When K2MnCl5 (space group I4mm) is calculated with r2SCAN+U, the heat of formation is -1.8 eV atom⁻¹.

We ran r2SCAN+rVV10 on RbBaBi (space group Pnma) and found that its K_0 is 19 GPa.

When MnV2O4 (space group Fd-3m) is calculated with r2SCAN meta-GGA, the heat of formation is -2.5 eV atom⁻¹.

When NiMn2O6 (space group Pnnm) (element: Li) is calculated with r2SCAN+U, the mean potential for lithium intercalation is 3.96 V and the theoretical specific capacity for lithium insertion is 193 mAh/g.

We ran r2SCAN meta-GGA on ScInO3 (space group R-3) and found that its mean atomic volume is 12 Å³/atom.

We ran r2SCAN meta-GGA on Ti4MoBeTe2 (space group I4/mcm) and found that its modulus of rigidity (G) is 66 GPa and its tensile modulus is 170 GPa.

When fluorite-type AuIn2 is calculated with r2SCAN meta-GGA, the heat of formation is -0.3 eV atom⁻¹. As measured, it has a formation enthalpy of -18 kcal/mol, or -0.26 eV/atom (298.15 K).

When HgP2 (space group P-3m1) is calculated with r2SCAN+D4, the density is 6.29 g/cm³ and the energy above the convex hull of competing phases is 41 meV/atom.

When CdTa2O6 (space group Cmc21) is calculated with r2SCAN meta-GGA, the energy above the convex hull of competing phases is 21 meV/atom.

When La2NiVO6 (space group P21/c) is calculated with r2SCAN meta-GGA, the highest magnetic moment on any atom is 1.62 Bohr magnetons, the spontaneous magnetization is 0.29 T and the ferromagnetic stabilization energy relative to the lowest competing magnetic order is 0.0 meV per magnetic atom.

When RbScSiO4 (space group I-4) is calculated with r2SCAN meta-GGA, the ε_∞ (r2SCAN) is 2.48.

When FeRuAl2 (space group Fm-3m) (spin-paired calculation) is calculated with r2SCAN meta-GGA, the K_0 is 208 GPa.

When CaUAs2 (space group R-3m) is calculated with r2SCAN meta-GGA, the magnetization M is 0.0 μB per atom.

We ran LDA linear response, mean field on CuCrF6 (space group R-3) (transition: Curie) and found that its mean-field T_C from linear-response exchange parameters is 569 K.

We ran r2SCAN meta-GGA on NiPd (space group Fd-3m) and found that its heat of formation is 0.1 eV atom⁻¹.

We ran r2SCAN meta-GGA on CrMnOsGa (space group F-43m) and found that its heat of formation is -0.2 eV atom⁻¹.

When NaHg2O2I (space group P6222) is calculated with r2SCAN meta-GGA, the high-frequency dielectric constant is 4.97.

We ran r2SCAN+rVV10 on CsCuThSe3 (space group Cmcm) and found that its heat of formation is -1.6 eV atom⁻¹.

We ran r2SCAN meta-GGA on CsCu2CrSe4 (space group Ama2) and found that its highest magnetic moment on any atom is 1.69 Bohr magnetons, its spontaneous magnetization is 0.05 T, its abs((N_↑ − N_↓)/(N_↑ + N_↓)) at E_F is 97 % and its ferromagnetic stabilization energy relative to the lowest competing magnetic order is 5 meV per magnetic atom.

When Fe2V4O13 (space group C2) is calculated with r2SCAN+U, the highest magnetic moment on any atom is 3.87 Bohr magnetons, the spontaneous magnetization is 0.00 T and the ferromagnetic stabilization energy relative to the lowest competing magnetic order is -8.5 meV per magnetic atom.

When CrTi2S4 (space group C2/m) is calculated with r2SCAN meta-GGA, the highest magnetic moment on any atom is 3.11 Bohr magnetons, the spontaneous magnetization is 0.00 T, the abs((N_↑ − N_↓)/(N_↑ + N_↓)) at E_F is 0.0 % and the ferromagnetic stabilization energy relative to the lowest competing magnetic order is -41 meV per magnetic atom.

When Co2Sc3F15 (space group Pmm2) is calculated with r2SCAN+U, the magnetization M is 0.0 μB per atom.

We ran HSE06 hybrid DFT on CsZnSb (space group P63/mmc) and found that its calculated smallest direct band-gap energy E_g,dir is 1.14 eV.

When LiScTe2 (space group P-3m1) is calculated with diffusion Monte Carlo on cohesion (with LDA's fixed nodes), the E_coh (DMC) is 3.91 eV atom⁻¹.

When CsSiO2(OH) (space group Cc) is calculated with HSE06 hybrid DFT, the calculated energy band gap is 6.5 eV.

When Li2CuF4 (space group P21/c) is calculated with r2SCAN meta-GGA, the heat of formation is -2.6 eV atom⁻¹.

We ran r2SCAN+U on Cs2LiFeF6 (space group P4/mmm) and found that its mean atomic volume is 16 Å³/atom.

When chalcocyanite (CuSO4) is calculated with r2SCAN meta-GGA, the mean atomic volume is 11 Å³/atom. As measured, CuSO4 (Pnma) has a volume of 11.30 Å³/atom (diffraction).

We ran r2SCAN meta-GGA on zircon-type HfSiO4 and found that its high-frequency dielectric constant is 3.70, its wavenumber of the lowest optical phonon at the Γ point is 142 cm-1 and its highest optical phonon frequency for q → 0 including the nonanalytic term is 1111 cm-1. Experiment gives HfSiO4 (phase not stated) an electronic permittivity of 3.8.

When CeNi3RhB (space group P6/mmm) is calculated with DFT (PBEsol), the log10 of the Kondo temperature T_K in K is 3.9, the empty-shell (4f⁰) fraction of cerium in the Kondo model is 45 % and the mean hybridisation ⟨Δ_4f⟩ from −3 to 0 eV relative to E_F is 251 meV.

We ran r2SCAN meta-GGA on RbBi2F7 (space group Cmm2) and found that its mean atomic volume is 18 Å³/atom.

When Li2Si2O5 (space group Aea2) is calculated with r2SCAN meta-GGA, the density is 2.52 g/cm³, the energy above the convex hull of competing phases is 7 meV/atom and the cohesion energy is 5.79 eV atom⁻¹. In experiments on Li2Si2O5 (phase not stated), the density is 2.45 g/cm³ (single crystal).